Calculated properties

Within r²SCAN, Li2MgPb3 (space group P4/mmm) is found to have an E_form of -0.2 eV per atom. Within r²SCAN, HfGeTe4 (space group Pmn21) is found to have an E_form of -0.5 eV per atom. SrYbPbH2 (space group I4mm) was studied in r²SCAN, where its E_form equals -0.7 eV per atom. As measured, NbSn0.3333 (alloy, Pm-3n) has a formation enthalpy of -21.59 kJ/mol (298 K, Knudsen effusion mass spectrometry at high temperature). A15 Nb3Sn (space group Pm-3n) was studied in GGA-PBEsol, where its E_form equals -0.2 eV per atom. Within r²SCAN, La2NiGe2 (space group C2/m) is found to have an E_form of -0.8 eV per atom. CsYbAuHg3 (space group P3m1) was studied in GGA-PBEsol, where its E_form equals -0.4 eV per atom. HfZrBI2 (space group P3m1) was studied in optB86b-vdW, where its E_form equals -0.9 eV per atom. Within r²SCAN, CsRuPt3P2 (space group P4/nmm) is found to have an E_form of -0.6 eV per atom. Within LDA, BaAgPb3 (space group I4mm) is found to have an E_form of -0.3 eV per atom. As measured, TiB2 (P6/mmm) has a formation enthalpy of -323.9 kJ/mol. TiB2 (space group I41/amd) was studied in r²SCAN, where its E_form equals -1.1 eV per atom. When Mg3Pt (P63cm) is measured, the formation enthalpy is -215.6 kJ/mol (powder, 298 K, solution calorimetry). Within r²SCAN, Mg3Pt (space group I4/mcm) is found to have an E_form of -0.5 eV per atom. Within r2SCAN+D4, 2H-LiNbS2 (space group P63/mmc) is found to have an E_form of -1.5 eV per atom. Experiment gives TiBr2 (trigonal, P-3m1) a formation enthalpy of -405.4 kJ/mol, or -1.401 eV/atom (298 K). Within optB86b-vdW, TiBr2 (space group P63/mmc) is found to have an E_form of -1.2 eV per atom. Sc2Ta4O2Se11 (space group P-3m1) was studied in r2SCAN+rVV10, where its E_form equals -1.3 eV per atom. Ag2WS4 (space group I-42m) was studied in r²SCAN, where its E_form equals -0.4 eV per atom. Within r²SCAN, PaCoRuSi2 (space group I-4m2) is found to have an E_form of -0.8 eV per atom. Ca2RhH6 (space group Fm-3m) was studied in r2SCAN+rVV10, where its E_form equals -0.7 eV per atom. Within r²SCAN, Li2Ca2(CO3)3 (space group R3) is found to have an E_form of -2.2 eV per atom. Within r²SCAN, Ce2Ni2Sn (space group Immm) is found to have an E_form of -0.5 eV per atom. Within GGA-PBE, Hf4N5 (space group C2/m) is found to have an E_form of -1.6 eV per atom. When Cs2UO4 (I4/mmm) is measured, the formation enthalpy is -1928 kJ/mol (298.15 K). Cs2UO4 (space group I4/mmm) was studied in r²SCAN, where its E_form equals -2.8 eV per atom. LuCrC2 (space group Pnma) was studied in r²SCAN, where its E_form equals -0.2 eV per atom. Experiment gives CaCN2 (R-3m) a formation enthalpy of -350.6 kJ/mol (F5_1, 298 K). CaCN2 (space group R-3m) was studied in r²SCAN, where its E_form equals -1.0 eV per atom. Within GGA-PBEsol, RbIn(OH)4 (space group C2) is found to have an E_form of -1.3 eV per atom.